Calculated properties

| Crystal | Symmetry | Case | Functional | Net moment [μB/atom] | measured |
|---|---|---|---|---|---|
| Fe2Ni | Fd-3m, cubic | - | DFT (PBEsol) | 1.6 | - |
| L21 Cu2CoSn | - | - | DFT (PBEsol) | 0.2 | - |
| FeSe (ferrous selenide) | Cmme, orthorhombic | (001) in-plane biaxial strain of +0.5% | DFT (r2SCAN) | 0.0 | - |
| L10 PtFe | P4/mmm, tetragonal | 6 GPa | LDA (VWN) | 0.0 | PtFe (P4/mmm) at ambient pressure: net moment 1.7 μB/atom |
| V2Te3 | R-3, rhombohedral | +2% biaxial strain in (0001), no Poisson relaxation | optB86b-vdW | 0.8 | - |
| Mn6Zn2BN | P4/mmm, tetragonal | - | AM05 | 1.4 | - |
| L12 Pd3Fe | - | - | DFT (LDA) | 1.1 | saturation moment per atom 1.09 μB (experimental moment per formula unit) |
| Ti3V2S2Se8 | P3m1, trigonal | - | DFT (PBE) | 0.1 | - |